compound & space group & system & method & remark & result & experiment \\
\hline
TlGeTe3 & P21/m & at 2 GPa & OFR2 & doubtful: the cells may differ in a second way, such as a distortion that only some of them made, so their differences needn't come from the stated change & density of states within about 0.2 eV of the Fermi level 0.388 states/eV per atom & - \\
tetragonal Fe$_2$TiSc & P4/mmm, no. 123 & - & PET-OMat-S (machine-learned potential) & - & volume 14 Å³/atom & - \\
TiWAl6 & C2/m & - & PET-OMat-S (machine-learned potential) & - & lowest optical phonon at the zone centre (negative if imaginary) 147.9 cm⁻¹ & - \\
trigonal Nb$_2$Mg$_4$O$_9$ & P3, no. 143 & - & MACE-MPA-0 (machine-learned potential) & - & volume 11 Å³/atom & Nb2Mg4O9 (P-3c1): volume 10.79 Å³/atom (diffraction) \\
rhombohedral Bi$_2$ZnTe & R3m, no. 160 & - & rev-vdW-DF2 & - & formation energy -0.1 eV/atom & - \\
LaFeSi & P4/nmm & +3% biaxial strain in the (100) plane & LDA & - & density of states within about 0.2 eV of the Fermi level 0.929 states/eV per atom & - \\
tetragonal LiKSe & P4/nmm, no. 129 & - & PBEsol+SOC & - & calculated band gap 2.4 eV & - \\
trigonal Cd$_3$SSe$_2$ & P3m1, no. 156 & - & LDA & doubtful: it includes the strain energy of another functional's geometry & formation energy -0.6 eV/atom & - \\
KMgSbBr2Cl4 & C2 & - & r2SCAN+rVV10 & - & volume 30 Å³/atom & - \\
tetragonal FeTaTi$_2$ & P4/mmm, no. 123 & - & LAK & - & density of states within about 0.2 eV of the Fermi level 0.710 states/eV per atom; mean Fermi velocity 3.517 10⁵ m/s & - \\
Ti2Pt3S5Se5 & P3m1 & - & GFN1-xTB (tight binding) & doubtful: it relaxed to a cell whose proportions differ from the given one's by over 8% & density of states within about 0.4 eV of the Fermi level 1.065 states/eV per atom & - \\
tetragonal TiAl$_2$BaO$_6$ & P4/mmm, no. 123 & - & r2SCAN & - & calculated smallest direct gap 1.051 eV & - \\
triclinic TiAg$_2$K$_2$S$_4$ & P1, no. 1 & - & HSE06 & doubtful: it includes the strain energy of another functional's geometry & formation energy -1.0 eV/atom & - \\
orthorhombic PdNbSi & Pnma, no. 62 & - & r2SCAN & - & volume 15 Å³/atom & - \\
rhombohedral BiTiSr$_2$S$_6$ & R$\bar{3}$, no. 148 & - & r2SCAN & - & formation energy -1.4 eV/atom & - \\
Sr2HfTiSe6 & P4mm & at 0.5 GPa & r2SCAN & - & lattice constant a 5.094 Å; lattice constant c 10.27 Å; density 5.455 g/cm³; mean distance to the nearest neighbour 2.666 Å; shortest distance from Hf to its first shell of neighbours 2.494 Å; longest distance from Hf to its first shell of neighbours 2.755 Å & - \\
orthorhombic Bi$_2$SnCaO$_8$ & Cmmm, no. 65 & - & HSEsol & - & calculated band gap 0.8 eV & - \\
BaAu5Zn & I-4m2 & - & r2SCAN+rVV10 & - & density of states within about 0.2 eV of the Fermi level 0.350 states/eV per atom & - \\
monoclinic Al$_5$Ga$_3$N$_8$ & Pm, no. 6 & Pm ordering, 58% unlike pairs & PBEsol & - & calculated band gap 3.2 eV & - \\
Sc4Sb2PSe & P4/mmm & - & PET-OMAD-S (machine-learned potential) & - & volume 22 Å³/atom & - \\
C34H16 & P21/c & -2.25% biaxial strain in the (001) plane, other dimensions held & SCAN+rVV10 & - & mean electron effective mass 1.21 m_e & - \\
triclinic C$_8$H$_{10}$N$_{14}$O$_4$ & P$\bar{1}$, no. 2 & +1% equibiaxial strain in (001) & rVV10 & - & volume 10 Å³/atom & unstrained C8H10N14O4 (P-1): volume 9.96 Å³/atom (150 K, diffraction) \\
Sc2H2FBr3 & P3m1 & - & r2SCAN+D3(BJ) & - & calculated band gap 3.2 eV & - \\
orthorhombic Pb$_2$CSn & Ama2, no. 40 & +1% equibiaxial strain in (001) & PBEsol & - & volume 26 Å³/atom & - \\